| Crystal | Symmetry | Case | Functional | Remark | Result | expt. |
|---|---|---|---|---|---|---|
| rock-salt CsF | Fm-3m | +1% biaxial strain in the (001) plane | MACE-MPA-0 (machine-learned potential) | - | volume 28.6 Å³ per atom | unstrained CsF (Fm-3m): volume 27.11 Å³/atom (diffraction) |
| orthorhombic Al5P2As2Sb | Imm2, no. 44 | - | r2SCAN meta-GGA | - | calculated band gap 1.23 eV | - |
| Zr4Se3S5 | Cm | - | PBE0@PBE | - | calculated band gap 1.94 eV | - |
| orthorhombic BPO4 | I222, no. 23 | - | PBE+D3(BJ) | - | calculated band gap 5.97 eV | - |
| SnSi5C6 | Cm | - | GGA-PBEsol | - | mean distance from the Sn site to its 4 nearest neighbours 2.088 Å | - |
| monoclinic Ga4SbP3As2 | Cm, no. 8 | (001)-plane biaxial strain: +2% | GGA-PBEsol | - | longest distance from Ga to its first shell of neighbours 2.490 Å; strain normal to the (001) plane -1.915 % | - |
| orthorhombic NbW3S8 | Pmm2, no. 25 | uniaxial strain ε = +2.4% along [001] | DFT-LDA | - | calculated band gap 0.00 eV | - |
| zinc-blende SiC | - | (111) plane strained biaxially by +3%, remaining dimensions unchanged | HSE06 hybrid DFT | - | calculated smallest direct gap 5.475 eV | unstrained SiC (cubic, F-43m): smallest direct gap 6.0 eV (300 K) |
| orthorhombic Ba2CdHgTe4 | Pmn21, no. 31 | - | GGA-PBEsol | - | calculated smallest direct gap 0.891 eV | - |
| monoclinic W4SeS7 | Cm, no. 8 | (100)-plane biaxial strain: -1.6% | GFN1-xTB (tight binding) | doubtful | electron effective mass 0.66 electron masses | - |
| cubic K3Bi | - | - | PET-OMat-S (machine-learned potential) | - | bulk modulus 12 GPa | - |
| orthorhombic GeSi3 | Pmn21, no. 31 | - | Tersoff (force field) | - | lowest optical phonon at the zone centre (negative if imaginary) 134.6 cm⁻¹ | - |